Formula & Space group & Case & expt. & Theory & Theoretical energy gap [eV] \\
\hline
RbMg2AsSe & I-4m2 & -1.5% biaxial strain in the (001) plane & - & DFT-PBEsol & 0.66 \\
Ba1 Cs1 I3 & Pnma, No. 62 & -2.25% uniaxial strain along [001] & - & DFT-PBEsol & 3.60 \\
O3 Sn1 Zn1 & R3m, No. 160 & +1.2% biaxial strain in the (0001) plane & unstrained O3 Sn1 Zn1 (R-3): band gap 3.7 eV (powder, optical absorption) & DFT-HSE06 & 1.31 \\
Li2BaSi4 & Ima2 & - & - & HSE03 & 1.19 \\
YAg4In & F-43m & -1.5% biaxial strain in the (001) plane, other dimensions held & - & vdW-DF & 0.00 \\
As1 B4 In2 N5 & P3m1, No. 156 & - & - & rSCAN & 0.00 \\
Hf1 Mo1 O5 & I4mm, No. 107 & on the lattice of VMoO5 & - & LAK & 1.61 \\
As5 Ga4 In1 & R3m, No. 160 & - & Ga0.8In0.2As (alloy, F-43m): band gap 1.13 eV (film, 300 K, direct; epitaxial single crystal on (100) GaAs, n = 1e17-1e18 cm-3, electroreflectance) & PBE+D3(BJ) & 0.17 \\